Formula	Symmetry	Case	Method	Remark	Result	observed
HgMnAl4Se8	F-43m, No. 216	-	GGA-PBE	not the ground state	energy of formation -0.73 eV per atom	-
ScBN2	Cm, No. 8	-	GGA-PBE	-	volume 9.8 Å³ per atom	-
TaMo2ReS8	Pmm2	-	DFT-LDA	doubtful: it includes the strain energy of another functional's geometry	energy of formation -1.09 eV per atom	-
AuVO2	R-3m, No. 166	-	PBE+U	-	net moment 0.27 μB per atom	-
alpha-quartz silicon dioxide	-	biaxially strained by -1% in the (0001) plane	GGA-PBE	without LO-TO splitting	top optical phonon 1134 cm⁻¹	unstrained SiO2 (P3221): highest zone-centre phonon 1157 cm⁻¹ (1.5 K, infrared reflectivity fit)
MnFe2Pt	Pmm2	-3% uniaxial strain along [010]	revTPSS	-	density of states within about 0.2 eV of the Fermi level 0.798 states/eV per atom; spin polarisation near the Fermi level -31.38 %; largest spin moment on one atom 3.380 μB	-
HfCrN2	P-6m2, No. 187	-	DFT-LDA	-	density of states within about 0.2 eV of the Fermi level 0.502 states/eV per atom; spin polarisation near the Fermi level 33.48 %; largest spin moment on one atom 1.810 μB	-
MgSn5O6	Cm	at 5 GPa	r2SCAN+D3(BJ)	-	longest distance from O to its first shell of neighbours 2.209 Å; change in volume -9.636 %	-
BST 50/50	Fm-3m, No. 225	-	optB88-vdW	-	volume 12.6 Å³ per atom	-
In2PAs	P3m1, No. 156	biaxially strained by +2% in the (0001) plane	PET-OMat-S+D3(BJ) (machine-learned potential)	-	energy relative to the unstrained cell 8.019 meV/atom; mean in-plane stress, positive in tension 2.309 GPa	-
Sn7Si	P-43m, No. 215	-	DFT-LDA	-	volume 31.1 Å³ per atom	-
WMoO6	-	ultrathin sheet, +2.4% uniaxial strain along the shortest lattice vector, other dimensions fixed	HSE06@PBE	doubtful	ionization potential 9.23 eV	-
B2Al3AsSb4	Imm2, No. 44	-	GGA-PBE	-	density 4.577 g/cm³; mean distance to the nearest neighbour 2.449 Å; lattice constant a 4.034 Å; lattice constant b 4.037 Å; lattice constant c 29.61 Å; mean distance from the B site to its 4 nearest neighbours 2.362 Å	-
cubic BZO	-	-	GW (G0W0 from PBEsol)	-	computed smallest direct gap 4.940 eV	smallest direct gap 5.3 eV (cubic perovskite, Gamma-Gamma)
GaAlP2	P-4m2, No. 115	-0.8% axial strain in the [100] direction	GGA-PBE	-	lattice constant c 5.520 Å; density 3.170 g/cm³; mean distance to the nearest neighbour 2.377 Å; shortest distance from Al to its first shell of neighbours 2.374 Å; longest distance from Al to its first shell of neighbours 2.380 Å; mean transverse strain 0.184 %	-
wurtzite gallium(III) phosphide	P63mc, No. 186	+2.4% axial strain in the [11-20] direction	GGA-PBEsol	-	computed band gap 1.04 eV	GaP (P63mc): band gap 2.19 eV (nanostructure, film, 10 K, photoluminescence excitation)
Ge4Si3C	Cm, No. 8	-	DFT-LDA	-	density of states within about 0.2 eV of the Fermi level 0.117 states/eV per atom	-
FeNi2TeO6	R3, No. 146	-	MACE-MPA-0 (machine-learned potential)	-	volume 11.1 Å³ per atom	-
NaCl-type gallium(III) nitride	-	-	GFN1-xTB (tight binding)	-	volume 11.0 Å³ per atom	GaN (P63mc): volume 11.52 Å³/atom (diffraction)
Ba2TiSnO6	Fm-3m, No. 225	biaxially strained by -1.2% in the (001) plane	GGA-PBEsol	without LO-TO splitting	top optical phonon 775 cm⁻¹	-
Pb2InN	Cmcm, No. 63	-	GGA-PBEsol	-	density of states within about 0.2 eV of the Fermi level 0.433 states/eV per atom	-
vanadium(IV) sulfide	P-3m1, No. 164	-	DFT-LDA	-	volume 15.5 Å³ per atom	-
ThCr2Si2-type BaCo2As2	-	spin polarization neglected	LAK	doubtful	density of states within about 0.4 eV of the Fermi level 0.738 states/eV per atom	-
BaCaRuO4	I4mm, No. 107	biaxially strained by -1% in the (001) plane	GGA-PBEsol	-	volume 13.4 Å³ per atom	-